Computed values

| crystal | symmetry | case | functional | remark | result | experiment |
|---|---|---|---|---|---|---|
| NbYZn2O6 | Cc | - | TPSS | - | theoretical smallest direct gap 3.341 eV | - |
| Sc2Ge2Te5 | P-3m1 | -1.5% uniaxial strain along [1-100] | rev-vdW-DF2 | - | average strain perpendicular to the loading direction 0.344 % | - |
| TaNbC2 | Pmma | - | DFT-PBE | - | average volume per atom 11.2 Å^3/atom | - |
| ordered Ga0.8Al0.2P | R3m | under biaxial strain of -1.5% in the (0001) plane | DFT (LDA) | - | cell length a 3.765 Å; lattice parameter c 47.16 Å; ρ 3.965 g/cm³; mean nearest-neighbour distance 2.319 Å; minimum first-shell distance around Ga 2.316 Å; maximum first-shell Ga–neighbour separation r_max 2.337 Å | - |
| MnTe | Cmc21 | - | MACE-MPA-0+D3(BJ) (machine-learned potential) | doubtful | modulus of rigidity (Hill average) 10.49 GPa; VRH Young's modulus 28.29 GPa; Poisson's ratio (Voigt–Reuss–Hill average) 0.349; speed of sound (longitudinal, polycrystalline) 3.062 km/s; polycrystalline shear wave velocity 1.475 km/s; Debye temperature ΘD from the average sound velocity 156.4 K | MnTe (F-43m): Young's modulus 34 GPa (film, nanoindentation on the); MnTe (P63/mmc): Debye temperature 166 K (calorimetric, from heat capacity at 80 to 100 K); MnTe (hexagonal, P63/mmc): longitudinal speed of sound 3.32 km/s (306 K, in 40 kOe magnetic field), transverse speed of sound 1.73 km/s (321 K, in 40 kOe magnetic field) |
| CrNiAs | P-62m | -3.6% biaxial strain in the (0001) plane, other dimensions held | LAK | - | mean density of states in a window of roughly ±0.2 eV centred on EF 0.281 states/eV per atom; spin polarization near the Fermi level 1.03 %; largest on-site spin moment 3.271 Bohr magnetons | unstrained CrNiAs (P-62m): ordered moment 1.25 μB (powder, for Cr, neutron diffraction) |
| TiNbN2 | P-6m2 | - | MS2 | - | formation energy per atom -1.39 eV/atom | - |
| Hf3CN2 | P6322 | +2.4% biaxial strain in the (0001) plane | DFT-PBEsol | - | mean density of states in a window of roughly ±0.4 eV centred on EF 0.300 states/eV per atom; strain-induced change in total energy 25.90 meV per atom; half-trace of the in-plane stress tensor (compression negative) 14.37 GPa | - |
| Gd2O2Se | P-3m1 | - | DFT-PBE | - | cell length a 3.906 Å; lattice parameter c 6.914 Å; ρ 7.732 g/cm³; mean nearest-neighbour distance 2.461 Å; minimum first-shell distance around O 2.321 Å; maximum first-shell O–neighbour separation r_max 2.330 Å | a = 3.891, c = 6.883 Å (single crystal, single-crystal diffraction) |
| AgPtFe6 | P4/mmm | - | EAM (force field) | without LO-TO splitting | highest-frequency Γ mode without LO–TO splitting 249 cm-1 | - |
| SnTiPbBaO6 | P42/mmc | uniaxially strained by -2.4% along [001] | RPBE | - | electron effective mass 0.73 m_0 | - |
| CoBi2MnO6 | C2/c | - | DFT-r2SCAN | - | largest on-site spin moment 3.050 Bohr magnetons | - |
| TiCoLi2O4 | P-1 | - | MACE-MPA-0 (machine-learned potential) | - | B0 126 GPa | - |
| CoLaO2S | Pmm2 | - | DFT-PBE | - | cell length a 3.443 Å; b-axis length 3.700 Å; lattice parameter c 5.954 Å; ρ 5.733 g/cm³; mean nearest-neighbour distance 2.093 Å | - |
| Cd2Sc2O5 | P-3m1 | at 4 GPa | vdW-DF2 | - | average volume per atom 13.3 Å^3/atom | - |
| CrAuO2 | C2/m | - | DFT-PBEsol | - | ρ 10.08 g/cm³; mean nearest-neighbour distance 2.004 Å; cell length a 5.006 Å; b-axis length 2.975 Å; lattice parameter c 6.415 Å; angle β between the conventional lattice vectors a and c 104.2 degrees | - |